Computed values

alpha-La<sub>2</sub>WO<sub>6</sub>, biaxially strained by -2.25% in the (001) plane / rev-vdW-DF2 / m<sub>e</sub>*: 1.39 m₀
ZrNbNi<sub>2</sub>Ge<sub>2</sub> [Pmn2<sub>1</sub>, orthorhombic] / SevenNet-0 (machine-learned potential) / lowest ω<sub>opt</sub>(Γ) (< 0 if imaginary): 75.22 cm^-1
Sr6Ca6SnSi5 [P-6] / vdW-DF3-opt2 (remark: doubtful: the k-points may have missed a band edge, or a crossing of bands) / calculated lowest direct band-gap energy E<sub>dir</sub>: 0.217 eV
TiV<sub>3</sub>SSe<sub>7</sub> [Pm, monoclinic] / rev-vdW-DF2 / volume per atom: 20.1 Å³ per atom
BaTeCl [C2/m, monoclinic] / GGA-PBEsol / formation energy: -1.87 eV atom⁻¹
LuAu<sub>2</sub>O<sub>4</sub> [I4<sub>1</sub>/a, tetragonal] / r²SCAN (remark: doubtful: the cells may be in different spin or electronic states, so their differences needn't come from the stated change) / density of states within about 0.4 eV of the Fermi energy: 0.533 states/eV per atom
Ni<sub>5</sub>AuIn<sub>2</sub> [I4/mmm, tetragonal] / GGA-PBEsol (remark: without LO-TO splitting) / highest Γ-point phonon frequency: 260 cm^-1
InAl<sub>3</sub>As<sub>3</sub>Bi [Amm2, orthorhombic] / mBJ / m<sub>e</sub>*: 0.11 m₀
Fe4CoGe2 [R-3m] / MACE-MPA-0 (machine-learned potential) / elastic stiffness c44: 56.15 GPa / VRH Poisson's ratio: 0.312 / longitudinal sound velocity v<sub>l</sub> (polycrystalline): 5.249 km s⁻¹ / transverse acoustic velocity v<sub>T</sub> in polycrystalline form: 2.745 km s⁻¹ / θ<sub>D</sub> from elastic constants: 398.4 K
Ta<sub>3</sub>Cu<sub>2</sub> [I4/mmm, tetragonal] / MACE-MPA-0 (machine-learned potential) / VRH shear modulus G: 56.63 GPa / Young's modulus (Voigt–Reuss–Hill average): 155.3 GPa / elastic stiffness c11: 242.3 GPa / elastic stiffness c12: 188.6 GPa / elastic stiffness c13: 156.1 GPa / elastic stiffness c33: 335.2 GPa
BiCrI<sub>6</sub> [C2, monoclinic] / r2SCAN+rVV10 / highest spin moment of any atom: 3.165 μ_B
double perovskite Sr<sub>2</sub>CuWO<sub>6</sub> / CHGNet 0.3.0 (machine-learned potential) / volume per atom: 13.0 Å³ per atom [experiment: volume = 12.40 Å³/atom (diffraction)]
InSnBi [Fddd, orthorhombic] / GGA-PBEsol / formation energy: 0.04 eV atom⁻¹
C8H6N2O2S4 [P-1], at 1 GPa / SevenNet-l3i5+D3(BJ) (machine-learned potential) / volume per atom: 11.5 Å³ per atom [experiment: C8H6N2O2S4 (P-1) at ambient pressure: volume = 12.81 Å³/atom (298 K, diffraction)]
Sr<sub>3</sub>SiN<sub>3</sub> [R-3, rhombohedral] / HSE / volume per atom: 18.1 Å³ per atom
ZrTiMo<sub>2</sub>Si<sub>2</sub> [Pmn2<sub>1</sub>, orthorhombic] / MS0 (remark: doubtful: it includes the strain energy of another functional's geometry) / formation energy: -0.58 eV atom⁻¹